r2SCAN meta-GGA predicts that Pt2ZrIn in P63/mmc has an average volume per atom of 18.7 Å³ per atom.
r²SCAN+U gives Mn7(PO4)6 in P-1 an average volume per atom of 11.6 Å³ per atom.
r2SCAN meta-GGA gives AuGa in Pm-3m an average volume per atom of 17.5 Å³ per atom. As measured, AuGa (Pnma) has a volume of 17.14 Å³/atom (diffraction).
HSE06 hybrid DFT predicts that NiSO4 in Cmcm has an average volume per atom of 10.8 Å³ per atom. In the lab, it shows a volume of 10.68 Å³/atom (diffraction).
r2SCAN meta-GGA gives CeO in Fm-3m an average volume per atom of 15.7 Å³ per atom.
r²SCAN+rVV10 predicts that Ra2GaSbS5 in Pnma has an average volume per atom of 28.4 Å³ per atom.
r²SCAN+rVV10 gives Na3InCl6 in P-31c an average volume per atom of 24.7 Å³ per atom.
r²SCAN+rVV10 gives Ti4ZnBi2 in I4/mcm an average volume per atom of 20.0 Å³ per atom.
r2SCAN meta-GGA gives Mg3MoN4 in Pmn21 an average volume per atom of 12.8 Å³ per atom.
r2SCAN meta-GGA predicts that MnFe3Ga in P21/m has an average volume per atom of 12.6 Å³ per atom.
r²SCAN+U predicts that K3FeO4 in Pnma has an average volume per atom of 16.8 Å³ per atom. In the lab, it shows a volume of 17.15 Å³/atom (diffraction).
r2SCAN meta-GGA gives VNiRh2 in R-3m an average volume per atom of 12.8 Å³ per atom.
r2SCAN meta-GGA predicts that Ruddlesden-Popper Ba2ZrO4 in I4/mmm has an average volume per atom of 17.1 Å³ per atom. When it is measured, the volume is 17.16 Å³/atom (diffraction).
r²SCAN+rVV10 gives Tm2NiSn6 in Cmmm an average volume per atom of 23.2 Å³ per atom.
r²SCAN+rVV10 predicts that BeGeN2 in Pna21 has an average volume per atom of 9.2 Å³ per atom.
r2SCAN meta-GGA predicts that Mg4PtCu in I422 has an average volume per atom of 18.1 Å³ per atom.